Calculated properties

crystal & space group & system & functional & remark & result & measured \\
\hline
orthorhombic CHf$_{2}$Mo$_{2}$N & Cmmm & - & PBEsol & - & lattice parameter a 6.973 Å; b 7.599 Å; unit-cell parameter c 3.111 Å; calculated density 11.58 g/cm3; average nearest-neighbour interatomic distance 2.126 Å; minimum first-shell distance around Mo 2.084 Å & - \\
cubic HfPtSi & F$\bar{4}$3m & - & PBEsol & - & lattice parameter a 6.036 Å; calculated density 12.13 g/cm3; average nearest-neighbour interatomic distance 2.614 Å & - \\
tetragonal ClO$_{2}$W & P4/mmm & (001) biaxial strain, ε = +1.6% & LDA & doubtful & lattice parameter a 3.806 Å & - \\
alpha-tungsten monoboride & - & (001) biaxial strain, ε = -3% & LDA & - & lattice parameter a 3.008 Å; unit-cell parameter c 17.26 Å; calculated density 16.56 g/cm3; average nearest-neighbour interatomic distance 2.037 Å; minimum first-shell distance around B 1.828 Å; maximum first-shell B–neighbour separation r$_{max}$ 1.828 Å & unstrained WB (I41/amd): density 15.2 g/cm³ (298 K); unstrained WB (α-MoB type, tetragonal, I41/amd): a = 3.115, c = 16.92 Å \\
cubic CaIn & Pm$\bar{3}$m & +2% uniaxial strain parallel to [111] & r2SCAN & - & lattice parameter a 3.867 Å; calculated density 4.450 g/cm3; average nearest-neighbour interatomic distance 3.332 Å; minimum first-shell distance around In 3.332 Å; maximum first-shell In–neighbour separation r$_{max}$ 3.398 Å; mean strain normal to the load axis -0.243 % & unstrained CaIn (CsCl type, Pm-3m): a = 3.856 Å \\
orthorhombic B$_{4}$MnV & Pmmm & - & PBE & - & lattice parameter a 2.999 Å; b 3.005 Å; unit-cell parameter c 5.159 Å; calculated density 5.326 g/cm3; average nearest-neighbour interatomic distance 1.904 Å; minimum first-shell distance around Mn 2.276 Å & - \\
tetragonal FeMnNi$_{6}$ & P4/mmm & (110) biaxial strain, ε = -2.25% & PBEsol & - & lattice parameter a 3.487 Å; unit-cell parameter c 13.71 Å; calculated density 9.228 g/cm3; average nearest-neighbour interatomic distance 2.417 Å; minimum first-shell distance around Mn 2.417 Å; maximum first-shell Mn–neighbour separation r$_{max}$ 2.514 Å & - \\
RbEu2Nb3O10 & P4/mmm & - & PBE+U & - & lattice parameter a 3.991 Å; unit-cell parameter c 15.46 Å & - \\
orthorhombic AsGaIn$_{3}$Sb$_{3}$ & Pmm2 & - & PBEsol & - & lattice parameter a 4.463 Å; b 4.469 Å; unit-cell parameter c 12.63 Å; calculated density 5.634 g/cm3; average nearest-neighbour interatomic distance 2.707 Å; minimum first-shell distance around Sb 2.672 Å & - \\
monoclinic Mg$_{2}$N$_{4}$SiSn & C2 & external pressure of 12 GPa & r2SCAN & - & lattice parameter a 9.847 Å; b 4.609 Å; unit-cell parameter c 9.061 Å; calculated density 4.589 g/cm3; average nearest-neighbour interatomic distance 1.857 Å; minimum first-shell distance around Mg 2.006 Å & - \\
Sn2OF2 & C2/m & -0.5% biaxial strain in the (001) plane & rev-vdW-DF2 & - & lattice parameter a 9.164 Å; b 7.867 Å; unit-cell parameter c 5.202 Å; calculated density 5.214 g/cm3; average nearest-neighbour interatomic distance 2.138 Å; minimum first-shell distance around O 2.079 Å & Sn2OF2 (C2/m): a = 9.296, b = 8.076, c = 5.074 Å (diffraction structure determination, on the paper's own axes); unstrained Sn2OF2 (C2/m): density 5.11 g/cm³ (single crystal, measured density) \\
tetragonal AgCaNiP$_{2}$ & I$\bar{4}$m2 & - & PBEsol & - & lattice parameter a 4.034 Å; unit-cell parameter c 9.802 Å; calculated density 5.593 g/cm3; average nearest-neighbour interatomic distance 2.468 Å & - \\
Bi$_{4}$SeTe$_{5}$ & - & freestanding sheet, +1% uniaxial strain along the shortest lattice vector & PBE & - & lattice parameter a 4.423 Å; b 7.566 Å; average nearest-neighbour interatomic distance 3.054 Å; separation of the outermost nuclei along the surface normal 7.610 Å; minimum first-shell distance around Se 2.868 Å; maximum first-shell Se–neighbour separation r$_{max}$ 2.923 Å & - \\
clinoenstatite-type magnesium metagermanate & - & external pressure of 3 GPa & PBE & - & lattice parameter a 9.661 Å; b 8.986 Å; unit-cell parameter c 5.205 Å; calculated density 4.336 g/cm3; average nearest-neighbour interatomic distance 1.823 Å; minimum first-shell distance around Mg 2.031 Å & MgGeO3 (C2/c): a = 9.604, b = 8.937, c = 5.16 Å (298 K, X-ray powder diffraction, on the paper's own axes); MgGeO3 (ilmenite, R-3) at ambient pressure: density 4.97 g/cm³ \\
WSe3 & P-421m & - & r2SCAN+D3(BJ) & - & lattice parameter a 12.10 Å; unit-cell parameter c 3.883 Å; calculated density 4.919 g/cm3; average nearest-neighbour interatomic distance 2.293 Å; d$_{min}$(W–any atom) 2.248 Å & - \\
alpha-SnO & P4/nmm & +1.2% biaxial strain in the (001) plane & PBE+D3(BJ) & - & lattice parameter a 3.884 Å; unit-cell parameter c 4.708 Å; calculated density 6.298 g/cm3; average nearest-neighbour interatomic distance 2.255 Å; minimum first-shell distance around O 2.255 Å; maximum first-shell O–neighbour separation r$_{max}$ 2.255 Å & unstrained SnO (P4/nmm): density 6.5 g/cm³; unstrained SnO (black, litharge type, P4/nmm): a = 3.803, c = 4.838 Å \\
orthorhombic Co$_{2}$Lu$_{3}$Si$_{3}$ & Cmcm & - & PBE & - & lattice parameter a 4.051 Å; b 10.14 Å; unit-cell parameter c 13.32 Å & - \\
NbTi3O8 & Pmm2 & -1.2% biaxial strain in the (010) plane & r2SCAN & - & lattice parameter a 3.812 Å; b 6.157 Å; unit-cell parameter c 8.841 Å; calculated density 2.917 g/cm3; average nearest-neighbour interatomic distance 1.869 Å; minimum first-shell distance around Ti 1.795 Å & - \\
orthorhombic zirconium disulphide & Pca2$_{1}$ & +0.75% uniaxial strain parallel to [100] & PBEsol & - & lattice parameter a 6.424 Å; b 5.997 Å; unit-cell parameter c 6.069 Å; calculated density 4.414 g/cm3; average nearest-neighbour interatomic distance 2.519 Å; minimum first-shell distance around Zr 2.476 Å & unstrained ZrS2 (phase not stated): density 3.87 g/cm³ (hexagonal) \\
sarcopside-type Ni$_{3}$O$_{8}$P$_{2}$ & P2$_{1}$/c & +1% uniaxial strain parallel to [010] & PBEsol & - & lattice parameter a 5.757 Å; b 4.710 Å; unit-cell parameter c 10.03 Å; calculated density 4.471 g/cm3; average nearest-neighbour interatomic distance 1.661 Å; minimum first-shell distance around Ni 1.988 Å & Ni3O8P2 (P21/c): a = 5.831, b = 4.698, c = 10.11 Å (powder X-ray Rietveld refinement, on the paper's own axes) \\
monoclinic Cs$_{2}$O$_{13}$V$_{6}$ & C2/m & - & PBE+U & - & lattice parameter a 16.46 Å; b 3.943 Å; unit-cell parameter c 9.022 Å; angle between the a and c axes of the conventional cell 101.0 ° & - \\
rhombohedral FeLa$_{2}$MnO$_{6}$ & R$\bar{3}$ & -1% uniaxial strain parallel to [0001] & PBEsol & not the ground state & lattice parameter a 5.536 Å; unit-cell parameter c 13.07 Å; calculated density 6.957 g/cm3; average nearest-neighbour interatomic distance 2.027 Å; minimum first-shell distance around O 1.927 Å; maximum first-shell O–neighbour separation r$_{max}$ 2.018 Å & - \\
orthorhombic MoSi$_{6}$W$_{2}$ & C222 & (100) biaxial strain, ε = +1.2% & PBEsol & - & lattice parameter a 4.549 Å; b 8.029 Å; unit-cell parameter c 6.673 Å; calculated density 8.615 g/cm3; average nearest-neighbour interatomic distance 2.578 Å; minimum first-shell distance around Si 2.572 Å & - \\
Mn4Tm9C & Cmcm, no. 63 & - & PBE & - & lattice parameter a 8.929 Å; b 15.22 Å; unit-cell parameter c 9.029 Å & - \\
monoclinic Pb$_{6}$S$_{5}$Se & C2/m & external pressure of 4 GPa & PBEsol & - & lattice parameter a 12.99 Å; b 5.811 Å; unit-cell parameter c 8.226 Å; calculated density 8.357 g/cm3; average nearest-neighbour interatomic distance 2.885 Å; minimum first-shell distance around Se 2.906 Å & - \\
orthorhombic CN$_{4}$Ta$_{2}$W$_{3}$ & Amm2 & -0.5% uniaxial strain parallel to [001] & PBEsol & - & lattice parameter a 2.855 Å; b 2.896 Å; unit-cell parameter c 24.93 Å; calculated density 15.81 g/cm3; average nearest-neighbour interatomic distance 2.188 Å; minimum first-shell distance around C 2.194 Å & - \\
tetragonal AgHfTi & I4mm & - & PBEsol & - & lattice parameter a 3.070 Å; unit-cell parameter c 11.58 Å; calculated density 10.17 g/cm3; average nearest-neighbour interatomic distance 2.846 Å; minimum first-shell distance around Ag 2.822 Å; maximum first-shell Ag–neighbour separation r$_{max}$ 3.070 Å & - \\
rhombohedral Ga$_{4}$InP$_{2}$Sb$_{3}$ & R3m & - & PBEsol & - & lattice parameter a 4.197 Å; unit-cell parameter c 51.43 Å; calculated density 5.212 g/cm3; average nearest-neighbour interatomic distance 2.490 Å & - \\
tetragonal Ba$_{2}$MnO$_{6}$Tc & I4/mmm & - & PBE+U & - & lattice parameter a 5.805 Å; unit-cell parameter c 8.244 Å & - \\
monoclinic Ge$_{5}$Si$_{6}$ & C2/c & external pressure of 6 GPa & PBEsol & - & lattice parameter a 8.767 Å; b 7.333 Å; unit-cell parameter c 11.32 Å; calculated density 4.867 g/cm3; average nearest-neighbour interatomic distance 2.445 Å; average distance from the Ge site to its first coordination shell 2.723 Å & - \\
trigonal S$_{3}$SeSn$_{2}$ & P3m1 & - & PBE+D3(BJ) & - & lattice parameter a 3.708 Å; unit-cell parameter c 11.78 Å; calculated density 4.882 g/cm3; average nearest-neighbour interatomic distance 2.612 Å; minimum first-shell distance around S 2.591 Å; maximum first-shell S–neighbour separation r$_{max}$ 2.600 Å & - \\
rhombohedral AlInO$_{3}$ & R3c & - & PBEsol & - & lattice parameter a 5.150 Å; unit-cell parameter c 13.34 Å; calculated density 6.172 g/cm3; average nearest-neighbour interatomic distance 1.935 Å; minimum first-shell distance around In 2.105 Å; maximum first-shell In–neighbour separation r$_{max}$ 2.285 Å & - \\